Simulation summary

Formula	Symmetry	Case	Functional	Result	experiment
KCo2ScSe4	P-3m1	-	r2SCAN+rVV10	energy of formation -1.03 eV/atom	-
Bi2S3	P21/m	-	DFT (r2SCAN)	net moment 0.00 μB/atom	-
Ni$_{2}$MnNbO$_{6}$	P1	-	DFT (r2SCAN)	density 5.78 g/cm³; cohesive energy 5.58 eV/atom	-
SrPaTaO$_{6}$	P-6c2	-	hybrid DFT (HSE06)	theoretical least direct gap 5.31 eV	-
CaSiF₆ (calcium fluorosilicate)	Fm3̄m	-	DFT (r2SCAN)	density 2.49 g/cm³; energy above competing phases 5 meV/atom; cohesive energy 5.24 eV/atom	CaSiF6 (phase not stated): density 2.66 g/cm³ (291 K)
SrInAlAs$_{2}$	P-3m1	-	r2SCAN+rVV10	theoretical band gap 0.20 eV	-
SrHg$_{2}$Ge$_{2}$	I4/mmm	-	DFT (r2SCAN)	volume 24.6 Å³/atom	-
NaLi$_{2}$Ac$_{3}$P$_{4}$	R-3m	-	r2SCAN+rVV10	energy of formation -1.34 eV/atom	-
Y$_{3}$Co$_{4}$B$_{4}$N$_{3}$	I4/mmm	-	DFT-PBE	density 6.37 g/cm³; energy above competing phases -5 meV/atom; cohesive energy 6.21 eV/atom; states at Fermi level 0.27 per eV per atom	-
ZrNbN$_{3}$	Pmm2	-	a learned potential, which relaxed it where DFT didn't	volume, as a learned potential alone relaxes it 10.86 Å³ per atom; formation energy, as a learned potential alone relaxes it -1.100 eV per atom; energy above rivals, as a learned potential alone relaxes it 217 meV per atom	-
AgInS2	R-3m	-	r2SCANh	net moment 0.00 μB/atom	-
NiCoF$_{6}$	P2$_{1}$/c	transition: Curie	r2SCAN+U fit to orders, mean field	mean-field Curie temperature by the fit to orders 183 K	-
Sm$_{3}$MnFe$_{2}$O$_{9}$	P1	-	DFT (r2SCAN)	volume 11.5 Å³/atom	-
LiNiO2	P-1	-	r2SCAN+U+rVV10	energy of formation -1.49 eV/atom	LiNiO2 (R-3m): formation enthalpy -593.2 kJ/mol (powder, 298 K, high-temperature oxide melt drop solution calorimetry)
KGeCl5	P4/m	-	r2SCAN+rVV10	net moment 0.00 μB/atom	-
ordered KNa$_{1.25}$Li$_{0.75}$Bi	P-43m	-	DFT-PBE	energy of formation -0.40 eV/atom	-
KZn2PS	I4mm	-	G0W0 with the Bethe-Salpeter equation (from r2SCAN)	energy of the lowest direct exciton by G0W0 and the Bethe-Salpeter equation 3.00 eV; theoretical binding energy of the exciton that the optical gap counts 0.22 eV	-
KFeO$_{3}$	Pm-3m	-	DFT (r2SCAN)	volume 11.0 Å³/atom	-
GdScWO$_{6}$	P321	-	PBE0	volume 12.8 Å³/atom	-
LaNi$_{4}$RhH$_{6}$	P3m1	-	DFT (r2SCAN)	energy of formation -0.23 eV/atom	-
Sc$_{3}$HfGeSi$_{7}$	Pmm2	-	DFT (r2SCAN)	density 4.79 g/cm³; energy above competing phases 52 meV/atom; cohesive energy 5.11 eV/atom; states at Fermi level 0.29 per eV per atom	-
MnPd2F6	R3	-	hybrid DFT (HSE06)	theoretical band gap 3.21 eV	-
CsCrBr3	P21/c	-	r2SCAN+rVV10	theoretical least direct gap 1.35 eV	-
Ca$_{2}$H(BH$_{4}$)$_{3}$	Pm	-	hybrid DFT (HSE06)	theoretical band gap 4.77 eV	-
LiFeF$_{3}$	P-1	-	DFT-PBE	largest atomic moment 3.42 μB; magnetisation 0.00 T; lead of parallel spins over the best other order -1.5 meV per magnetic atom	-
Y$_{4}$CdSi$_{3}$O$_{13}$	P6$_{3}$	-	DFT (r2SCAN)	theoretical band gap 4.33 eV	-
BaSnS3	Pnma	-	HSEsol	energy of formation -1.28 eV/atom	-
CaFeF$_{5}$	C2/c	-	DFT-PBE	energy of formation -2.93 eV/atom	-
BeGeN$_{2}$	Pna2$_{1}$	-	DFT-PBE	density 4.84 g/cm³; energy above competing phases -152 meV/atom; cohesive energy 5.10 eV/atom	-
L21 Ru$_{2}$NbGa	-	-	DFT (r2SCAN)	shear modulus 124.2 GPa; Young's modulus 320 GPa	-
HgIr$_{2}$O$_{4}$	Fd-3m	-	DFT (r2SCAN)	energy of formation -0.55 eV/atom	-
RbBi$_{2}$F$_{7}$	C2	-	DFT (r2SCAN)	electronic permittivity by r2SCAN 2.73	-